Simulation summary

At the DD-PBE0 level, Rb2KRhCl6 in P-3m1 shows a calculated largest gap near EF of 6.161 eV and a calculated HOMO-LUMO energy gap ΔEHL of 6.161 eV. According to HSE, a neutral Zn vacancy (site 3 of 5) in MgCd2Zn5O8 in Pm (32-atom cell) has a calculated largest gap near EF of 0.718 eV, a calculated HOMO-LUMO energy gap ΔEHL of 0.596 eV, a total spin magnetic moment of the cell of 2 Bohr magnetons and a highest spin moment of any atom of 0.574 Bohr magnetons. According to HSE, tetragonal germanium(IV) sulfide in No. 122 has a calculated largest gap near EF of 3.789 eV and a calculated HOMO-LUMO energy gap ΔEHL of 3.789 eV. As measured, GeS2 (amorphous) has an optical gap of 3.07 eV (298 K, Tauc gap). According to sX-LDA, monoclinic SnPt2S2Se4 in No. 12 has a calculated largest gap near EF of 0.569 eV and a calculated HOMO-LUMO energy gap ΔEHL of 0.569 eV. At the optB88-vdW level, the point defect Bi_Se in tetragonal magnesium selenide in No. 136 (site fraction 1/16) (remark: doubtful) shows a calculated largest gap near EF of 1.099 eV. Measurements on undoped MgSe (zinc blende, F-43m) find a band gap of 4.05 eV (300 K). At the r²SCAN level, Cd substituting for Mn in CsMnF4 in P4/n (1 in 4) shows a calculated largest gap near EF of 1.191 eV and a calculated HOMO-LUMO energy gap ΔEHL of 1.191 eV. According to HSE, the point defect Ti_Si in pyrite-type SiN2 (site fraction 1/16) has a calculated largest gap near EF of 3.306 eV and a calculated HOMO-LUMO energy gap ΔEHL of 3.306 eV. At the GGA-PBEsol level, monoclinic BaAl4Se7 in No. 7 shows a calculated largest gap near EF of 2.435 eV and a calculated HOMO-LUMO energy gap ΔEHL of 2.435 eV. At the HSE level, Re substituting for Mo in wolframite-type NiMoO4 in P2/c (1 in 4) (remark: not the ground state) shows a calculated largest gap near EF of 1.585 eV, a calculated HOMO-LUMO energy gap ΔEHL of 1.185 eV, a total spin magnetic moment of the cell of 7 Bohr magnetons and a highest spin moment of any atom of 1.744 Bohr magnetons. When undoped NiMoO4 (P2/c) is measured, the band gap is 1.7 eV (polycrystal, 295 K, optical reflectance edge). According to HSE, the point defect V_N (q = 0) (site 2 of 5) in orthorhombic ordered Ga0.125Al0.875N in No. 42 (64-atom supercell) has a calculated largest gap near EF of 2.250 eV, a calculated HOMO-LUMO energy gap ΔEHL of 1.429 eV, a total spin magnetic moment of the cell of 1 Bohr magnetons and a highest spin moment of any atom of 0.081 Bohr magnetons. At the r2SCAN+D4 level, monoclinic Cd2Zn2Se3Te in No. 6 shows a calculated largest gap near EF of 0.882 eV and a calculated HOMO-LUMO energy gap ΔEHL of 0.882 eV. At the DFT-LDA level, the point defect Nb_Si in CdI2-type silicon(IV) sulfide in No. 164 (dopant: Nb, 11.1%) (remark: doubtful: the cells may differ in a second way, such as a distortion that only some of them made, so their differences needn't come from the stated change) shows a calculated largest gap near EF of 0.740 eV and a calculated HOMO-LUMO energy gap ΔEHL of 0.000 eV. According to GFN1-xTB (tight binding), the point defect As_Si (site 3 of 4) in monoclinic Ge5Si2 in No. 8 (site fraction 1/12) has a calculated largest gap near EF of 0.203 eV and a calculated HOMO-LUMO energy gap ΔEHL of 0.000 eV. At the LAK level, monoclinic Si7Ge4Sn3 in No. 8 shows a calculated largest gap near EF of 0.787 eV and a calculated HOMO-LUMO energy gap ΔEHL of 0.787 eV. According to HSE, the point defect Hf_Sn in stannite Cu2HgSnSe4 (site fraction 1/4) has a calculated largest gap near EF of 0.699 eV and a calculated HOMO-LUMO energy gap ΔEHL of 0.699 eV. Measurements on undoped Cu2HgSnSe4 (stannite, I-42m) find a band gap of 0.17 eV (300 K, direct). According to PBEsol+U, the point defect Pb_Al in orthorhombic silver aluminum oxide (site fraction 1/8) has a calculated largest gap near EF of 1.099 eV and a calculated HOMO-LUMO energy gap ΔEHL of 0.000 eV. Experiment gives undoped AgAlO2 (Pna21) a band gap of 2.8 eV (powder).